[SevenNet-l3i5 (machine-learned potential)] CsGaF4 (space group I-4m2) (remark: without LO-TO splitting): highest optical phonon frequency at Γ = 577 cm^-1
[Stillinger-Weber (force field)] ordered CdS0.5Se0.5 (space group P-4m2) (remark: without LO-TO splitting): highest optical phonon frequency at Γ = 368 cm^-1
[r2SCAN meta-GGA] sulvanite-type Cu3NbS4, -1% uniaxial strain along [001] (remark: without LO-TO splitting): highest optical phonon frequency at Γ = 433 cm^-1 [lab value: unstrained Cu3NbS4 (P-43m): highest zone-centre phonon = 440 cm⁻¹ (infrared reflectivity)]
[DFT (PBEsol)] Pb3Si (space group P-4m2) (remark: without LO-TO splitting): highest optical phonon frequency at Γ = 265 cm^-1
[MACE-MPA-0 (machine-learned potential)] Au2ZnSnTe4 (space group I-42m) (remark: without LO-TO splitting): highest optical phonon frequency at Γ = 155 cm^-1
[PET-OMAD-S+D3(BJ) (machine-learned potential)] Zr3Si3N8 (space group P-6) (remark: without LO-TO splitting): highest optical phonon frequency at Γ = 958 cm^-1
[DFT (PBEsol)] double perovskite Ba2ScNbO6 (space group Fm-3m) (remark: without LO-TO splitting): highest optical phonon frequency at Γ = 793 cm^-1
[DFT (PBEsol)] InBiNi2O6 (space group R3) (remark: without LO-TO splitting): highest optical phonon frequency at Γ = 528 cm^-1
[DFT (PBEsol)] ordered GeS0.5Se0.5, isolated sheet, +2% uniaxial strain in its plane, at right angles to a shortest lattice vector, other dimensions held (remark: without LO-TO splitting): highest optical phonon frequency at Γ = 311 cm^-1
[r2SCAN meta-GGA] TaSi (space group P63/mmc), at 1.5 GPa (remark: without LO-TO splitting): highest optical phonon frequency at Γ = 471 cm^-1
[PW91] CsCl-type TiRu, +2.4% uniaxial strain along [110] (remark: without LO-TO splitting): highest optical phonon frequency at Γ = 218 cm^-1
[PET-OMat-S (machine-learned potential)] Ag5CuSn2 (space group Pm) (remark: without LO-TO splitting): highest optical phonon frequency at Γ = 147 cm^-1
[AM05] WZ AlAs (remark: without LO-TO splitting): highest optical phonon frequency at Γ = 357 cm^-1 [lab value: AlAs (zinc blende, F-43m): highest zone-centre phonon = 363 cm⁻¹ (Raman)]
[Stillinger-Weber (force field)] Hg3ZnSeTe3 (space group R3m) (remark: without LO-TO splitting): highest optical phonon frequency at Γ = 283 cm^-1
[DFT (PBE)] ordered Si0.5Ge0.5 (space group P21/m), -2.4% biaxial strain in the (001) plane (remark: without LO-TO splitting): highest optical phonon frequency at Γ = 491 cm^-1 [lab value: Si0.5Ge0.5 (diamond-type random alloy, Fd-3m): highest zone-centre phonon = 490 cm⁻¹ (film, 300 K, Raman scattering)]
[Stillinger-Weber (force field)] ordered Hg0.5Zn0.5Se (space group R3m), -2% biaxial strain in the (0001) plane (remark: without LO-TO splitting): highest optical phonon frequency at Γ = 323 cm^-1
[r2SCAN meta-GGA] orthorhombic CaCl2 (space group Pnnm) (remark: without LO-TO splitting): highest optical phonon frequency at Γ = 251 cm^-1
[SevenNet-0 (machine-learned potential)] CaMnS2 (space group R3m) (remark: not the ground state; without LO-TO splitting): highest optical phonon frequency at Γ = 279 cm^-1
[PET-OMat-S (machine-learned potential)] V2WCrN2 (space group P4mm) (remark: without LO-TO splitting): highest optical phonon frequency at Γ = 626 cm^-1
[DFT (PBE)] rhombohedral GeTe, +0.8% biaxial strain in the (0001) plane (remark: without LO-TO splitting): highest optical phonon frequency at Γ = 133 cm^-1 [lab value: unstrained GeTe (R3m): highest zone-centre phonon = 123 cm⁻¹ (Raman)]
[PET-OMat-S (machine-learned potential)] HfZr2N3 (space group I4/mmm) (remark: without LO-TO splitting): highest optical phonon frequency at Γ = 487 cm^-1
[DFT-LDA] InGaO3 II (remark: without LO-TO splitting): highest optical phonon frequency at Γ = 673 cm^-1
[r²SCAN+D3(BJ)] ordered HgCl0.5I0.5 (space group I4mm), +1% uniaxial strain along [110] (remark: without LO-TO splitting): highest optical phonon frequency at Γ = 248 cm^-1
[DFT (PBEsol)] GeSe, sheet, +1.5% biaxial strain in its plane (remark: without LO-TO splitting): highest optical phonon frequency at Γ = 242 cm^-1